First-principles data

Q: What does PET-OMat-S (machine-learned potential) give for Ba3PbW2O6F8 (#1)?
A: The average volume per atom is 16 Å3/atom.

Q: What does hybrid DFT (HSE06) give for Pb6CdSnSe8 (#10) (-0.5% [100] uniaxial strain)?
A: The average volume per atom is 28 Å3/atom.

Task: estimate the DFT (r2SCAN) result for Na2CdSiSeS3 (#3).
Answer: average volume per atom 22 Å3/atom

Q: What does DFT (LDA) give for In2CS (#122) (+4.5% [110] uniaxial strain)?
A: The average volume per atom is 20 Å3/atom.

Task: estimate the DFT (r2SCAN) result for YSn2 (#63) (+2.4% equibiaxial strain in (001)).
Answer: average volume per atom 27 Å3/atom

Q: What does DFT (r2SCAN) give for YLuN2 (P-3m1)?
A: The average volume per atom is 14 Å3/atom.

Q: What does DFT (r2SCAN) give for Pd3S (#63) (+1.5% [100] uniaxial strain)?
A: The average volume per atom is 16 Å3/atom.

Task: estimate the DFT (r2SCAN) result for LaAuTiO4 (#129) (P = 9 GPa).
Answer: average volume per atom 13 Å3/atom

Task: estimate the HSE06+D3(BJ) result for 1T-MoS2 (#164) (P = 2 GPa).
Answer: average volume per atom 16 Å3/atom
Measurements on MoS2 (R3m) at ambient pressure find a volume of 17.61 Å³/atom (diffraction).

Q: What does hybrid DFT (HSE06) give for Au7Pb (#225)?
A: The average volume per atom is 19 Å3/atom.

Task: estimate the WC result for Ba5CuZn4 (#123).
Answer: average volume per atom 29 Å3/atom

Task: estimate the hybrid DFT (HSE06) result for ZrCo3B2 (P6/mmm).
Answer: average volume per atom 10 Å3/atom
When it is measured, the volume is 10.39 Å³/atom (diffraction).

Task: estimate the DFT (PBEsol) result for MnGa2Al6 (#190).
Answer: average volume per atom 15 Å3/atom

Task: estimate the DFT (r2SCAN) result for TaNb2Al12 (#8).
Answer: average volume per atom 17 Å3/atom

Q: What does BEEF-vdW give for TaTiNb5Pd (#71) (-2.4% [100] uniaxial strain)?
A: The average volume per atom is 18 Å3/atom.

Q: What does HISS give for La2Mg6SiGe (#38)?
A: The average volume per atom is 24 Å3/atom.

Task: estimate the MACE-MPA-0 (machine-learned potential) result for VTaS4 (#2).
Answer: average volume per atom 19 Å3/atom

Task: estimate the MACE-MPA-0 (machine-learned potential) result for MgAg4P2 (#136).
Answer: average volume per atom 19 Å3/atom

Task: estimate the DFT (r2SCAN) result for BaCu2O2 (#141).
Answer: average volume per atom 16 Å3/atom
As measured, it has a volume of 16.48 Å³/atom (diffraction).

Q: What does PET-OMat-S (machine-learned potential) give for In7GaAs4Sb4 (#6)?
A: The average volume per atom is 32 Å3/atom.

Task: estimate the DFT (r2SCAN) result for MgHg2Zn2Se5 (#20).
Answer: average volume per atom 26 Å3/atom

Task: estimate the DFT (PBEsol) result for BeSnGe2P4 (#82).
Answer: average volume per atom 20 Å3/atom

Q: What does DFT (r2SCAN) give for Mn3Ge (#194) (P = 12 GPa) (remark: doubtful)?
A: The average volume per atom is 11 Å3/atom.

Task: estimate the DFT (PBEsol) result for RbSeO4F (P-1).
Answer: average volume per atom 17 Å3/atom

Task: estimate the DFT (PBEsol) result for InAl2BAs4 (#8).
Answer: average volume per atom 22 Å3/atom

Task: estimate the r²SCAN+D3(BJ) result for SbP5 (#8) (-3% equibiaxial strain in (001)).
Answer: average volume per atom 20 Å3/atom

Task: estimate the DFT (PBEsol) result for Gd4SnPTe2 (P2/m).
Answer: average volume per atom 28 Å3/atom

Task: estimate the DFT (r2SCAN) result for Zn6NAsBi2 (#225).
Answer: average volume per atom 19 Å3/atom

Task: estimate the DFT (PBEsol) result for KCNSe (#57).
Answer: average volume per atom 22 Å3/atom

Task: estimate the EAM (force field) result for FeCo2Ni2Pt (#38) (Amm2-ordered, unlike-pair fraction 71%).
Answer: average volume per atom 11 Å3/atom

Q: What does EAM (force field) give for Ta3W2Mo3 (#47) (+2% equibiaxial strain in (001))?
A: The average volume per atom is 17 Å3/atom.

Task: estimate the r²SCAN+rVV10 result for ZrPtS3Se (#6).
Answer: average volume per atom 22 Å3/atom